Calculations on Cs<sub>2</sub>ZnSnTe<sub>4</sub> (#121) with the study of doping limits (r2SCAN+rVV10, against HSE06's band edges) yield an E<sub>CBM</sub> − E<sub>pin</sub> for n-type doping of 0.19 eV.
With r2SCAN, we obtain for MgAl2O4 (Cmcm) a net magnetization of 0.0 μB/atom.
Calculations on Al<sub>16</sub>Ti<sub>7</sub>NbO<sub>40</sub> (#42) with r2SCANh (remark: the magnetic order is undecided) yield a highest magnetic moment on any atom of 0.40 μ_B and a μ_0M_s of 0.02 T.
Calculations on RbMgAsO<sub>4</sub>·6H<sub>2</sub>O(110) surface (#31) with HSE06, as a correction to r2SCAN+rVV10 yield an ionisation potential at the HSE06 level of 7.77 eV and a HSE06 electron affinity of the most stable surface of 1.43 eV.
With r2SCAN, we obtain for Hf2Os3Al (R-3m) a bulk modulus B<sub>0</sub> of 236 GPa.
With HSE06, we obtain for ScMo<sub>2</sub>O<sub>6</sub> (#14) a calculated minimum direct energy gap of 1.19 eV, a density of 5.43 g/cm^3 and a decomposition energy (negative if stable) of 49 meV/atom.
Calculations on copper molybdate-III (#2) with r2SCAN yield a shear modulus G of 53 GPa and a Young's modulus E of 137 GPa.
Calculations on ordered Mg<sub>0.5</sub>Cd<sub>0.5</sub>SiP<sub>2</sub>(110) surface (#82) (against: water) with r2SCAN+rVV10 yield a semilocal ionisation potential IP = E<sub>vac</sub> − E<sub>V</sub> of 5.70 eV and an EA (semi-local DFT) of 4.04 eV.
With r2SCAN+rVV10, we obtain for BaMgPb (#129) a net magnetization of 0.0 μB/atom.
With LDA, we obtain for Zr<sub>3</sub>Si (#86) (compare: mixture) a DFT-LDA atomic volume of 19.49 A^3/atom and a LDA-calculated formation enthalpy ΔH<sub>f</sub> at 0 K of -0.601 eV per atom. When it is measured, the formation enthalpy is -52 kcal/mol (single crystal, 298.15 K).
With r2SCAN, we obtain for LiScCuAl (#216) a bulk modulus B<sub>0</sub> of 86 GPa.
Calculations on TiCu<sub>2</sub>P(116) surface (#141) with r2SCAN yield a workfunction of 4.5 eV.
With r2SCAN+rVV10, we obtain for ScTaGe (#139) a bulk modulus B<sub>0</sub> of 127 GPa.
With r2SCAN, we obtain for Ti<sub>5</sub>Si<sub>2</sub>Sb (#140) a density of 5.26 g/cm^3, a decomposition energy (negative if stable) of 6 meV/atom, a cohesive energy of 5.16 eV per atom and an electronic density of states at the Fermi level N(E<sub>F</sub>) of 0.84 per eV per atom.
With LDA, we obtain for Sc<sub>4</sub>HfN<sub>4</sub> (#87) a shear modulus G of 136 GPa and a Young's modulus E of 331 GPa.
With r2SCAN+rVV10, we obtain for Sc5Se7 (C2/m) a shear modulus G of 41 GPa and a Young's modulus E of 104 GPa.
With r2SCAN, we obtain for the (111) surface of MnIn7Ga24N32 (P-43m) (remark: may be polar) a γ<sub>surf</sub> of 2.2 J m-2.
Calculations on TmAgW<sub>2</sub>O<sub>8</sub>(010) surface (#13) with r2SCAN yield a γ<sub>surf</sub> of 0.4 J m-2.
With r2SCAN, we obtain for Ti<sub>3</sub>Co<sub>2</sub>Ga<sub>3</sub> (#115) a bulk modulus B<sub>0</sub> of 130 GPa.
With r2SCAN+U, we obtain for Li2Mn3O7 (P-1) a Gibbs free energy of OH adsorption of 0.96 eV, an overpotential for water oxidation to O₂ of 0.67 V and a reaction Gibbs energy ΔG of the OH-to-O step of 1.90 eV.
With r2SCAN+rVV10, we obtain for cesium dichloroiodide (#166) a mean atomic volume of 34 A^3/atom. Experimentally, CsICl2 (R-3m) has a volume of 35.27 Å³/atom (diffraction).
With PBE0, we obtain for Mg2MnWO6 (R3) a mean atomic volume of 11 A^3/atom.
Calculations on a neutral Pr vacancy in PrSnH (Cmcm) (Pr-rich) with r2SCAN yield an E<sub>form</sub> of 2.9 eV.
With r2SCAN+rVV10, we obtain for PaScTc<sub>2</sub> (#225) a heat of formation of -0.3 eV per atom.
With r2SCAN, we obtain for the (10-10) surface of PrRhIn (P-62m) a γ<sub>surf</sub> of 1.2 J m-2.
With r2SCAN, we obtain for a dilute V solute in Ti15VN16 (Im-3m) an enthalpy of solution of the dopant of -1.52 eV, a dopant solution energy at the solubility limit of 0.16 eV, a dopant relaxation volume of -0.8 Å3 and a vacancy–solute binding energy E<sub>b</sub> of -0.05 eV.
With HSE06 with spin-orbit coupling where it matters, at 300 K, we obtain for Zn<sub>2</sub>InGaO<sub>5</sub> (#194) an electron density-of-states effective mass (HSE06) of 0.25 m_0.
Calculations on Ti<sub>4</sub>Nb<sub>3</sub>Mo<sub>2</sub>(212) surface (#2) with PBEsol yield a γ<sub>surf</sub> of 2.3 J m-2.
With r2SCAN, we obtain for ZnSc<sub>6</sub>S<sub>4</sub>(131) surface (#12) an E<sub>ad</sub> (intact NH<sub>3</sub>, r2SCAN) of -0.95 eV.
With r2SCAN, we obtain for Mg<sub>2</sub>NbN<sub>3</sub>(20-1) surface (#15) an E<sub>vac</sub> − E<sub>VBM</sub> of 5.0 eV.
Calculations on GdFe<sub>2</sub>Si<sub>2</sub> (#139) with r2SCAN yield a highest magnetic moment on any atom of 7.08 μ_B, a μ_0M_s of 1.79 T, a magnitude of the spin polarization at the Fermi level of 22 % and an E(lowest non-FM order) − E(FM) of 11 meV per magnetic atom.
Calculations on La<sub>4</sub>Sn<sub>2</sub>Sb (#122) with r2SCAN yield a density of 6.44 g/cm^3, a decomposition energy (negative if stable) of 2 meV/atom, a cohesive energy of 4.61 eV per atom and an electronic density of states at the Fermi level N(E<sub>F</sub>) of 0.85 per eV per atom.